Simulation summary

cubic perovskite strontium ferrate(IV) (#221) by optB88-vdW -> net magnetic moment μ 0.69 Bohr magnetons per atom; vs experiment: saturation moment per atom 0.7 μB (in a saturating field, 4 K, pulsed-field magnetization along [111])
RbAlPH (#186) by HSE06 -> bulk elastic modulus 41 GPa
Ti6IrBi (#200), under 3 GPa pressure by HISS -> theoretical band-gap energy 0.00 eV
C6H6N2OS2 (#4) by HSE06+D3(BJ) -> theoretical band-gap energy 2.68 eV